| crystal | space group | case | experiment | theory | remark | highest phonon wavenumber at q = 0 (without LO–TO splitting) [cm-1] |
|---|---|---|---|---|---|---|
| Hf4N | Cmmm | on the lattice of Ti4N | - | r2SCAN | without LO-TO splitting | 713 |
| monoclinic AsB3O6 | #5 | - | - | PET-OMAD-S (machine-learned potential) | without LO-TO splitting | 1464 |
| tetragonal niobium arsenide | #109 | +2% equibiaxial strain in (110), other strain components zero | unstrained NbAs (non-centrosymmetric body-centred tetragonal (NbAs type), I41md): highest zone-centre phonon 268.2 cm⁻¹ (single crystal, 300 K, polarized micro-Raman) | PBEsol | without LO-TO splitting | 263 |
| kesterite CZTSe | - | under +3% shear between [110] and [001] | unstrained Cu2ZnSnSe4 (I-4): highest zone-centre phonon 236 cm⁻¹ (powder, Raman) | PBEsol | without LO-TO splitting | 223 |
| orthorhombic Nb4Cu | #69 | - | - | PBEsol | without LO-TO splitting | 226 |
| tetragonal TiMoGe | #139 | - | - | PBEsol | without LO-TO splitting | 288 |
| orthorhombic NbMoCuAl5 | #25 | - | - | MACE-MPA-0 (machine-learned potential) | without LO-TO splitting | 390 |
| Zn5SeTe4 | Imm2 | - | - | r2SCAN | without LO-TO splitting | 211 |
| ZrTiCo2Cu2In2 | P-4m2 | +0.8% biaxial strain in the (110) plane | - | PET-MAD-S 1.6 (machine-learned potential) | without LO-TO splitting | 232 |
| SrZnAsF | P4/nmm | - | - | LDA | without LO-TO splitting | 308 |
| cubic YAu5 | #216 | - | - | HSE06 | without LO-TO splitting | 226 |
| tetragonal ZrHfZn | #107 | in the ZrTiZn lattice | - | PET-MAD-S 1.6 (machine-learned potential) | without LO-TO splitting | 204 |